At the HSE06+D3(BJ) level, Sn substituting for In in InGa5S6 in P3m1 (1 in 4) (remark: doubtful) shows a computed max. energy gap near EF of 1.562 eV, a cell spin magnetic moment of 0.500 μ_B and a largest atomic spin magnetic moment of 0.026 μ_B.
According to GGA-PBEsol, a neutral Ta vacancy in LaTaN2O in Pbcm (40-atom cell) has a computed max. energy gap near EF of 1.111 eV and a computed E_LUMO − E_HOMO of 0.000 eV. In the lab, undoped LaTaN2O (perovskite) shows an optical gap of 2.0 eV (powder, from absorption onset wavelength, diffuse reflectance).
At the HSE level, C-site B in KNiAu3C6N6 in P312, #149 (substituted fraction x = 1/12) shows a computed max. energy gap near EF of 1.697 eV, a computed E_LUMO − E_HOMO of 1.228 eV, a cell spin magnetic moment of 3 μ_B and a largest atomic spin magnetic moment of 1.764 μ_B.
According to AM05, O-site N (2-fold site) in LiNbO3 in Pm, #6 (substituted fraction x = 1/18) (remark: doubtful) has a computed max. energy gap near EF of 0.743 eV. When undoped LiNbO3 (ferroelectric, congruent, R3c) is measured, the optical gap is 3.94 eV (UV-VIS absorption).
At the HSE level, I substituting for Se (site 1 of 2) in Ge3Se2Te in P3m1 (1 in 8) shows a computed max. energy gap near EF of 0.741 eV and a computed E_LUMO − E_HOMO of 0.000 eV.
According to HSE06+D3(BJ), a neutral Br interstitial in ZrSe2Br2 in P-1 (30-atom cell) (remark: doubtful) has a computed max. energy gap near EF of 0.770 eV.
According to HSE, a neutral Rb vacancy defect (8-fold site) in Rb4MnBr6 in R-3c, #167 (44 atoms per supercell) has a computed max. energy gap near EF of 4.188 eV, a computed E_LUMO − E_HOMO of 0.059 eV, a cell spin magnetic moment of 19 μ_B and a largest atomic spin magnetic moment of 4.640 μ_B.
According to HSE, Cu6Zn3Sn3S8Se4 in Cm, #8 has a computed max. energy gap near EF of 1.017 eV and a computed E_LUMO − E_HOMO of 1.017 eV.